Simulation summary

CHGNet 0.3.0 (machine-learned potential) gives As1 Cr1 Cu1 I1 (space group R3m) ((0001) plane strained biaxially by +2%) a volume of 25 Å³ per atom. MACE-MPA-0 (machine-learned potential) predicts that B1 Co1 Fe1 (space group Pbcm) (+1.5% strain applied along the [001] axis) has a volume of 9 Å³ per atom. DFT-PBEsol gives Ge1 S2 Si1 Zr2 (space group P4̄m2) ((001) plane strained biaxially by -1.6%) a volume of 17 Å³ per atom. DFT-PBEsol gives Ca1 La1 O4 Sc1 (space group I4mm) a volume of 14 Å³ per atom. LAK predicts that rock-salt GeC (space group Fm3̄m) ((001) plane strained biaxially by -3%) has a volume of 10 Å³ per atom. PBE+U gives Ag1 Co1 K1 O2 (space group P1̄) a volume of 18 Å³ per atom. PBEsol+D3(BJ) gives β-Si3N4 (space group P63/m) a volume of 10 Å³ per atom. In experiments on it, the volume is 10.40 Å³/atom (295 K, diffraction). MACE-MPA-0 (machine-learned potential) gives Fe3Co2Ni7 (space group Pmmm) (-2% biaxial strain in the (001) plane) a volume of 11 Å³ per atom. DFT-PBEsol predicts that Ga1 In1 O6 Y2 (space group R3) (pressurized to 4 GPa) has a volume of 12 Å³ per atom. SevenNet-l3i5 (machine-learned potential) gives Co2 Pd1 Pt1 (space group P4mm) ((110) plane strained biaxially by -1.2%) a volume of 13 Å³ per atom. DFT-PBEsol predicts that N6 Nb1 Ta5 (space group P6̄) has a volume of 11 Å³ per atom. PET-MAD-S 1.6 (machine-learned potential) predicts that Ba1 Ca1 Pd2 Si2 (space group Pmm2) has a volume of 24 Å³ per atom. PET-MAD-S 1.6+D3(BJ) (machine-learned potential) predicts that Se3 W1 (space group P4/ncc) ((001) plane strained biaxially by -1.5%) (remark: doubtful: it relaxed to a cell whose proportions differ from the given one's by over 8%) has a volume of 27 Å³ per atom. SevenNet-0 (machine-learned potential) predicts that B4 MgO has a volume of 12 Å³ per atom. Experiment gives MgO (Fm-3m) a volume of 9.35 Å³/atom (300 K, diffraction). DFT-PBE gives Ga1 In1 O6 Zn3 (space group R3m) (+1.5% strain applied along the [0001] axis) a volume of 12 Å³ per atom. revTPSS gives Hf1 O5 W1 (space group I4mm) a volume of 19 Å³ per atom. DFT-PBE gives As1 Fe1 Re1 (space group P6̄2m) (pressurized to 5 GPa) a volume of 13 Å³ per atom. DFT-PBEsol predicts that Ag2 As2 Ba1 (space group I4/mmm) (+3% strain applied along the [100] axis) has a volume of 23 Å³ per atom. When unstrained Ag2 As2 Ba1 (I4/mmm) is measured, the volume is 23.02 Å³/atom (295 K, diffraction). DFT-PBE predicts that Si4 Ti1 Zr1 (space group F222) (+2.4% strain applied along the [100] axis) has a volume of 16 Å³ per atom. vdW-DF gives quartz (SiO₂) (space group P3₂21) a volume of 13 Å³ per atom. Experiment gives SiO2 (P3221) a volume of 12.54 Å³/atom (diffraction). DFT-PBE gives S1 Se1 Te2 Zn4 (space group P3m1) a volume of 26 Å³ per atom. MACE-MPA-0 (machine-learned potential) gives Co1 Mg2 (space group P6₂22) a volume of 17 Å³ per atom. DFT-PBEsol predicts that P2 S1 Zr2 (space group P6₃/mmc) has a volume of 20 Å³ per atom. DFT-PBE predicts that Al1 As1 Ga1 N1 (space group P3m1) has a volume of 17 Å³ per atom.